Calculated properties

KLi2F3 (Immm, no. 71) was studied in PBEsol, where its enthalpy of formation equals -2.9 eV atom⁻¹.
Within HSE06, LaAuSb (P6_3mc, no. 186) is found to have an enthalpy of formation of -1.0 eV atom⁻¹.
Within mBEEF, Ga2Al2P3Sb (R3m, no. 160) is found to have an enthalpy of formation of -0.4 eV atom⁻¹.
Within PBEsol, SrPbSO6 (P312, no. 149) is found to have an enthalpy of formation of -1.4 eV atom⁻¹.
Mg3Hg3S4Se2 (P3m1, no. 156) was studied in r²SCAN+D3(BJ) (remark: doubtful: it includes the strain energy of another functional's geometry), where its enthalpy of formation equals -1.0 eV atom⁻¹.
Au4GeBi2S (I4/mmm, no. 139) was studied in SevenNet-l3i5 (machine-learned potential), where its enthalpy of formation equals 0.1 eV atom⁻¹.
Within PBEsol, La4NiGa3 (Pmm2, no. 25) is found to have an enthalpy of formation of -0.5 eV atom⁻¹.
Mg2IrAl3 (R-3m) was studied in LAK, where its enthalpy of formation equals -0.5 eV atom⁻¹.
ScV2B6 (P6/mmm) was studied in LAK, where its enthalpy of formation equals -0.8 eV atom⁻¹.
Within PBEsol+D3(BJ), TlGaPBi (Cc, no. 9) (remark: doubtful: it includes the strain energy of another functional's geometry) is found to have an enthalpy of formation of 0.1 eV atom⁻¹.
Within LDA, ZrSn2S5Se (P3m1) (remark: doubtful: it includes the strain energy of another functional's geometry) is found to have an enthalpy of formation of -0.8 eV atom⁻¹.
K2TlBiI4Br2 (P1, no. 1) was studied in r2SCAN, where its enthalpy of formation equals -1.3 eV atom⁻¹.
Sr3InO (Pm-3m) was studied in LAK, where its enthalpy of formation equals -1.5 eV atom⁻¹.
Within r2SCAN, Mg2ZrLi (P4/mmm, no. 123) is found to have an enthalpy of formation of 0.0 eV atom⁻¹.
Within PBEsol, B4NP2As (Pm, no. 6) is found to have an enthalpy of formation of -0.2 eV atom⁻¹.
Within SevenNet-l3i5 (machine-learned potential), PtPd2NiGe2 (P-4m2, no. 115) is found to have an enthalpy of formation of -0.5 eV atom⁻¹.
Within r²SCAN+D4, Se2Te (C2, no. 5) is found to have an enthalpy of formation of 0.0 eV atom⁻¹.
Nb2NiAl8 (P4/mmm, no. 123) was studied in LDA, where its enthalpy of formation equals -0.3 eV atom⁻¹.
Within HSE06, Ta5Rh (P4/mmm, no. 123) (remark: doubtful: it includes the strain energy of another functional's geometry) is found to have an enthalpy of formation of -0.2 eV atom⁻¹.
Experiment gives BaO2 (I4/mmm) a formation enthalpy of -634.2 kJ/mol (298 K, Kubaschewski thermochemical tables). BaO2 (I4_1/amd, no. 141) was studied in MACE-MPA-0 (machine-learned potential), where its enthalpy of formation equals -1.2 eV atom⁻¹.
SrMgCu2Ge2 (P-3m1, no. 164) was studied in PBEsol, where its enthalpy of formation equals -0.4 eV atom⁻¹.
FeRhCo4 (Amm2, no. 38) was studied in vdW-DF-C09 (remark: doubtful: it includes the strain energy of another functional's geometry), where its enthalpy of formation equals 0.1 eV atom⁻¹.
Al5Ge (Cmmm, no. 65) was studied in r2SCAN, where its enthalpy of formation equals 0.1 eV atom⁻¹.
Mo2Cu (I4/mmm) was studied in PET-MAD-S 1.6 (machine-learned potential), where its enthalpy of formation equals 0.3 eV atom⁻¹.
Ti2VSn (P4/mmm, no. 123) was studied in RPA@r²SCAN, where its enthalpy of formation equals -0.3 eV atom⁻¹.
Within OFR2, Ba2CdAs2 (Cmc2_1, no. 36) is found to have an enthalpy of formation of -1.1 eV atom⁻¹.
InGa2Al2Sb5 (I-4m2) was studied in HSE06, where its enthalpy of formation equals -0.2 eV atom⁻¹.
Within HSE06, CdZn3Se2Te2 (R3m, no. 160) is found to have an enthalpy of formation of -0.7 eV atom⁻¹.
ordered Sn0.5Ge0.25Si0.25 (C2/m, no. 12) was studied in LAK (remark: doubtful: it includes the strain energy of another functional's geometry), where its enthalpy of formation equals 0.1 eV atom⁻¹.
Within HSE06, BaTaO3 (Pm-3m, no. 221) is found to have an enthalpy of formation of -2.9 eV atom⁻¹.
TaNbMo3 (I4mm, no. 107) was studied in r2SCAN, where its enthalpy of formation equals -0.2 eV atom⁻¹.
Li2CdF6 (Fm-3m) was studied in PBEsol, where its enthalpy of formation equals -1.6 eV atom⁻¹.